At the G₀W₀@r²SCAN level, LaO$_{4}$Ta in I4$_{1}$/a, no. 88 shows a least direct gap by G0W0 from r2SCAN of 7.32 eV and an excess of the least direct gap over the band gap by G0W0 from r2SCAN of 0.00 eV. According to r2SCAN meta-GGA, Ga$_{2}$O$_{4}$Si in Pna2$_{1}$, no. 33 has a formation energy of -2.16 eV per atom. According to r2SCAN meta-GGA, the neutral sulfur vacancy (V$_{\mathrm{S}}$) in BaCuLaS$_{5}$Th in Fmmm, no. 69 (at the S-rich extreme) has a formation energy of 3.25 eV. According to r²SCAN+rVV10, Al$_{5}$BeCu$_{4}$LiMg$_{9}$Te$_{20}$ in I$\bar{4}$, no. 82 has a volume of 29.7 Å³ per atom. According to r²SCAN+U+rVV10, Fe$_{10}$O$_{11}$ in C2, no. 5 has a volume of 10.6 Å³ per atom. According to r²SCAN+rVV10, As$_{3}$CsTh$_{2}$ in P$\bar{6}$m2, no. 187 has a volume of 32.9 Å³ per atom. According to r²SCAN+rVV10, the (211) face of As$_{4}$GaIn$_{3}$Te$_{4}$Zn$_{4}$ in Cm, no. 8 has a surface energy of 0.59 J/m². Measurements on CuTe (Pmmn) find a volume of 22.45 Å³/atom (diffraction). According to r2SCAN meta-GGA, CuTe in R3m, no. 160 (nonmagnetic calculation) has a volume of 24.2 Å³ per atom. At the r²SCAN+rVV10 level, Li$_{2}$Se$_{2}$Sn$_{2}$Te in R$\bar{3}$m, no. 166 shows a volume of 24.9 Å³ per atom. At the r2SCAN meta-GGA level, NiRh$_{3}$ in I4/mmm, no. 139 shows a largest atomic moment of 0.95 μB, a magnetisation of 0.39 T, a size of the spin polarisation at Fermi level of 33 % and a lead of parallel spins over the best other order of 66 meV per magnetic atom. At the r2SCAN meta-GGA level, Co$_{3}$NiSi$_{4}$Y$_{2}$ in P$\bar{4}$m2, no. 115 shows a density of 5.99 g/cm³, an energy above competing phases of -3 meV/atom, a cohesive energy of 5.36 eV/atom and a states at Fermi level of 0.39 per eV per atom. Experiment gives Fe3O12P3Sr (Imma) a volume of 12.06 Å³/atom (diffraction). According to r²SCAN+U, Fe$_{3}$O$_{12}$P$_{3}$Sr in Imma, no. 74 has a volume of 12.2 Å³ per atom.